DFT results

Formula  Space group  System  Functional  Average volume per atom [Å³/atom]  expt.
TiVC2  R-3m  -  DFT-PBE  9.6  -
Ag3Cd  P63/mmc  -0.75% uniaxial strain along [0001]  MACE-MPA-0 (machine-learned potential)  18.7  -
TaRu2Al  P4/mmm  -1.5% uniaxial strain along [100]  PET-OMAD-S (machine-learned potential)  14.2  -
GaInO3  #194  -  DFT-r2SCAN  11.5  volume 11.42 Å³/atom (diffraction)
phoenicochroite (CrPb2O5)  -  -  PET-MAD-S 1.6 (machine-learned potential)  16.3  volume 16.03 Å³/atom (diffraction)
TaNi3GeSi3  #6  -  revTPSS  13.1  -
In3V3N8  #174  (0001) biaxial strain, ε = -2.4%  PET-OMat-S+D3(BJ) (machine-learned potential)  14.3  -
LuWAs3  #167  -  DFT-PBEsol  20.7  -
TiTe2  Fd-3m  -  PET-OMAD-S (machine-learned potential)  25.9  TiTe2 (P-3m1): volume 26.76 Å³/atom (diffraction)
ordered Ga0.25In0.75As0.5Sb0.5  #156  -  DFT-r2SCAN  30.3  -
zinc-blende Si0.5Ge0.5  -  -  PET-OMat-S (machine-learned potential)  22.0  -
RbAlO2  #227  (111) biaxial strain, ε = +1.6%  PET-OMAD-S (machine-learned potential)  16.7  unstrained RbAlO2 (Fd-3m): volume 15.47 Å³/atom (diffraction)